DFT results

formula; symmetry; system; method; result; lab value
lithium oxide; #225; biaxially strained by +2.4% in the (001) plane; DFT (PBEsol); "softest optical mode frequency at q = 0 (negative if unstable) 408.7 1/cm; ⟨ε_∞⟩ 2.946; direction-averaged n(0) 1.716; extraordinary minus ordinary refractive index 0.006"; "unstrained Li2O (Fm-3m): electronic permittivity 2.68 (infrared reflectivity); unstrained Li2O (antifluorite (C1), Fm-3m): refractive index 1.644 (at 589 nm)"
1T-SnSe2; P-3m1; +1.5% uniaxial strain along [1-100], other dimensions held; DFT-LDA; softest optical mode frequency at q = 0 (negative if unstable) 127.8 1/cm; -
InAlAsBi; #156; lattice fixed to that of InAlAsSb; MACE-MPA-0 (machine-learned potential); softest optical mode frequency at q = 0 (negative if unstable) 33.33 1/cm; -
InGaCdO4; R3m; on the lattice of InGaZnO4; DFT (PBE); softest optical mode frequency at q = 0 (negative if unstable) 53.69 1/cm; -